Calculated properties

GGA-PBEsol gives NaZnP (space group P4/nmm, #129) (+1.5% [001] uniaxial strain) a theoretical VBM–CBM gap of 0.92 eV.
HSE06 hybrid DFT gives Cu₂PbO₂ (space group C2/c, #15) (-1.5% biaxial strain parallel to (010)) a theoretical VBM–CBM gap of 1.62 eV. Measurements on unstrained Cu2PbO2 (C2/c) find a band gap of 1.7 eV (powder, optical measurement).
GGA-PBEsol gives Zr₂NbWC₄ (space group C2/m, #12) (+1.2% [100] uniaxial strain) a theoretical VBM–CBM gap of 0.00 eV.
DFT-LDA predicts that Sc₃Ti₂N₃O₄ (space group I4̄m2, #119) has a theoretical VBM–CBM gap of 0.34 eV.
vdW-DF2 predicts that MoReS₂Te₂ (space group P3m1, #156) (uniaxial ε_[0001] = +1.6%, ε_⊥ = 0) has a theoretical VBM–CBM gap of 0.00 eV.
HSE06 hybrid DFT predicts that HfS3 (space group P21/m) has a theoretical VBM–CBM gap of 1.91 eV. In the lab, HfS3 (P21/m) shows an optical gap of 2.8 eV (ZrSe3 type, optical absorption).
GGA-PBE gives Hf2Zr5N7 (space group C2/m) (C2/m order with 48% unlike pairs) a theoretical VBM–CBM gap of 0.00 eV.
GW (G0W0 from PBE) predicts that InAlAsSb (space group Pmm2) (+2.4% uniaxial strain along [001]) has a theoretical VBM–CBM gap of 0.52 eV.
r2SCAN meta-GGA gives SrAu₅ (space group P6/mmm, #191) a theoretical VBM–CBM gap of 0.00 eV.
DFT-LDA predicts that CaAl2HfO6 (space group R32) has a theoretical VBM–CBM gap of 3.69 eV.
revPBE gives Ba₃ZrHf₂O₉ (space group P4/mmm, #123) (+1.5% [001] uniaxial strain) a theoretical VBM–CBM gap of 3.38 eV.
GGA-PBE predicts that ordered In₀.₂₅Ga₀.₂₅Al₀.₅P (space group P3m1, #156) (P3m1 atomic arrangement with 20% mixed pairs) has a theoretical VBM–CBM gap of 1.25 eV.
GW (G0W0 from PBEsol) gives cubic perovskite barium lithium hydride a theoretical VBM–CBM gap of 3.87 eV.
HSE03 gives sodium chromium oxide (NaCrO₂) (space group C2/m, #12) a theoretical VBM–CBM gap of 4.28 eV.
GGA-PBE gives Ta3VO10 (space group Pm) (on the lattice of Ta3NbO10) a theoretical VBM–CBM gap of 0.86 eV.
PW91 gives ordered Hf₀.₅Ti₀.₅O₂ (space group P4̄m2, #115) a theoretical VBM–CBM gap of 2.34 eV. When Hf0.5Ti0.5O2 (orthorhombic, Pbcn) is measured, the optical gap is 3.42 eV (film, annealed, indirect allowed transition, XPS Hf:Ti 0.38:0.62, optical absorption).
GGA-PBEsol predicts that rhombohedral germanium(II) selenide has a theoretical VBM–CBM gap of 0.40 eV. When GeSe (Pnma) is measured, the band gap is 1.2 eV (optical).
GGA-PBE gives BaCa2F6 (space group P-3m1) (on the lattice of SrCa2F6) a theoretical VBM–CBM gap of 7.27 eV.
r2SCAN meta-GGA predicts that Al₆N₅As (space group Cm, #8) has a theoretical VBM–CBM gap of 0.37 eV.
DFT-LDA predicts that L12 Ni₃Fe has a theoretical VBM–CBM gap of 0.00 eV.
HSEsol predicts that cubic lead(II) titanate (relaxed from Pm-3m) has a theoretical VBM–CBM gap of 2.65 eV.
HSE06@PBE gives ZrSn₄S₈Se₂ (space group P3m1, #156) ((0001)-plane biaxial strain: +1.5%, cell clamped out of plane) a theoretical VBM–CBM gap of 1.55 eV.
optB86b-vdW predicts that LuPtBi (space group P4/nmm, #129) has a theoretical VBM–CBM gap of 0.00 eV.
GGA-PBEsol predicts that ordered Mo₀.₇₅W₀.₂₅S₁.₂₅Se₀.₇₅ (space group P3m1, #156) has a theoretical VBM–CBM gap of 0.54 eV.
GGA-PBEsol gives KSbO3 (space group R-3) a theoretical VBM–CBM gap of 2.82 eV.
HSE06@PBE gives BaNCTeCl (space group P2₁/m, #11) (-2.4% biaxial strain parallel to (100)) a theoretical VBM–CBM gap of 3.32 eV.
HSE06@PBE gives delta-HAlO₂ (space group Pmn2₁, #31) a theoretical VBM–CBM gap of 7.52 eV.
GW (G0W0 from PBE) gives ordered In₀.₅Ga₀.₅N (space group P4̄m2, #115) (shear strain of +1.8% between the [110] and [001] directions) a theoretical VBM–CBM gap of 0.89 eV. In the lab, In0.5Ga0.5N (alloy, wurtzite, P63mc) shows a band gap of 1.75 eV (film, 295 K, optical absorption).
r2SCAN meta-GGA predicts that Na₂CoRuO₄ (space group C2/m, #12) (remark: doubtful: so small a gap may close between the k-points) has a theoretical VBM–CBM gap of 0.06 eV.
HSE06 hybrid DFT predicts that ordered Zr₀.₅Hf₀.₅N (space group P4/mmm, #123) has a theoretical VBM–CBM gap of 0.00 eV.
GGA-PBE gives MnFe₄Pt₂Ni₃ (space group Pm, #6) (-1% [010] uniaxial strain) a theoretical VBM–CBM gap of 0.00 eV.
r2SCAN meta-GGA gives BaSb₂ (space group P6/mmm, #191) a theoretical VBM–CBM gap of 0.00 eV.